BeCuGaSe3 (Cc) (biaxially strained by -0.5% in the (001) plane) was studied in PBE0, where its calculated band gap equals 2.8 eV.
Within r2SCAN, Ca4Cu8SiGeAs6 (I-42m) is found to have a density of states within about 0.4 eV of the Fermi level of 0.268 states/eV per atom.
HfZrB4 (P6/mmm) (biaxially strained by -3% in the (10-10) plane) was studied in LDA, where its density of states within about 0.2 eV of the Fermi level equals 0.096 states/eV per atom, its energy relative to the unstrained cell equals 38.28 meV/atom and its mean in-plane stress, positive in tension equals -22.22 GPa.
monoclinic Cu2GeS3 was studied in AM05 (remark: doubtful: it includes the strain energy of another functional's geometry), where its energy relative to the Imm2 order equals -0.239 meV/atom.
Mg2ScAs2 (P-3m1) was studied in r²SCAN+D3(BJ), where its volume equals 20 Å³/atom.
Within PBEsol+SOC, rhombohedral NiLa2MnO6 is found to have a largest spin moment on one atom of 2.853 μB and a largest orbital moment on one atom, in size of 0.124 μB. As measured, NiLa2MnO6 (double perovskite) has an ordered moment of 3 μB (ceramic, for Mn, neutron diffraction).
Within PET-OMat-S (machine-learned potential), Mo3Mg (Pm-3n) is found to have a formation energy of 0.3 eV/atom.
Within r2SCAN, PtCo3Al4 (P4/mmm) ([110] axis strained uniaxially by +0.75%) is found to have a calculated band gap of 0.0 eV.
Within HSE06, LaAu2GeSb (P4/nmm) (fixed LaPd2GeSb cell) is found to have a calculated band gap of 0.0 eV.
InAl5PAs5 (Pmm2) was studied in SevenNet-l3i5+D3(BJ) (machine-learned potential), where its formation energy equals -0.4 eV/atom.
C7H6Cl4N2O2 (Cc) was studied in LDA, where its hole mass (harmonic mean over directions) equals 4.423 m_e.
Within PBEsol, FeCoPd4Ni10 (C2/m) ([010] axis strained uniaxially by +0.5%) is found to have a volume of 12 Å³/atom.
Within HSE06+D3, C12H12Te4 (C2/m) (under 4.5 GPa pressure) is found to have a volume of 11 Å³/atom.
Mn4VFeGe2N2 (I422) was studied in PET-OMat-S (machine-learned potential), where its formation energy equals -0.3 eV/atom.
post-perovskite MgGeO3 (under 2 GPa pressure) was studied in SCAN+rVV10, where its hole mass (harmonic mean over directions) equals 1.654 m_e.
TiMoTaC3 (C2) was studied in PBEsol, where its reflectance at 589 nm equals 40.90 %, its refractive index at 589 nm equals 2.783, its extinction coefficient at 589 nm equals 2.127, its refractive index at 193 nm equals 1.981 and its extinction coefficient at 193 nm equals 2.468.
Within LDA, Mg2Zn2SSe3 (P-421m) is found to have a formation energy of -1.0 eV/atom.
BaAl4 (I4/mmm) (biaxially strained by -1.5% in the (001) plane) was studied in LDA, where its density of states within about 0.2 eV of the Fermi level equals 0.276 states/eV per atom.
Within HSE06+D3(BJ), Y4Bi2Se9 (P-1) (fixed Bi2Sb4Se9 cell) (remark: doubtful) is found to have a mean electron effective mass of 0.57 m_e.
Within rev-vdW-DF2, Pd2NiSb4 (R-3m) is found to have a density of states within about 0.2 eV of the Fermi level of 0.540 states/eV per atom.
Within HSE06+D3, HfSn2S2Se4 (Cm) is found to have a shortest distance from Sn to its first shell of neighbours of 2.575 Å and a longest distance from Sn to its first shell of neighbours of 2.737 Å.
Within N12, Si5H10N2Te2 (C2/c) (at 6 GPa) is found to have a calculated smallest direct gap of 1.954 eV.
Within mTASK, Y4N3 (R-3m) (at 4 GPa) is found to have a density of states within about 0.2 eV of the Fermi level of 0.233 states/eV per atom.
Within r2SCAN, PdNiCu3 (C2/c) is found to have a density of 9.868 g/cm³, a mean distance to the nearest neighbour of 2.522 Å, a lattice constant a of 4.453 Å, a lattice constant b of 12.79 Å, a lattice constant c of 4.459 Å and a β of the conventional cell of 109.5 °.
InBi (P-6m2) (+1% uniaxial strain along [0001]) was studied in r²SCAN+D3(BJ) (remark: doubtful: the k-mesh, or the interpolation on it, may be too coarse), where its density of states within about 0.2 eV of the Fermi level equals 0.501 states/eV per atom, its energy relative to the unstrained cell equals -0.997 meV/atom and its uniaxial stress, positive in tension equals 0.725 GPa.
Within PET-OMAD-S (machine-learned potential), Nb2MoGe2 (P4/mbm) is found to have a volume of 16 Å³/atom.
C4H6 (C2/m) was studied in r²SCAN+D3(BJ) (remark: doubtful), where its lattice constant b equals 6.214 Å and its lattice constant c equals 3.960 Å. Experimentally, C4H6 (C2/m) has a = 7.159, b = 6.455, c = 4.078 Å (5 K, high-resolution neutron powder diffraction, on the paper's own axes).
Within r2SCAN, Al3S4 (C2/m) is found to have a formation energy of -1.0 eV/atom.
Within LDA, SbCl5 (P2_1/c) (under 4 GPa pressure) (remark: doubtful) is found to have a hole mass (harmonic mean over directions) of 3.439 m_e.
Hf2S (P6_3/mmc) was studied in r2SCAN, where its volume equals 19 Å³/atom.
BAl2P2As (P3m1) was studied in HSE06, where its volume equals 18 Å³/atom.
Mg2Ge2BiSb3 (C2) was studied in HSE06, where its mean distance from the Bi site to its 4 nearest neighbours equals 2.812 Å.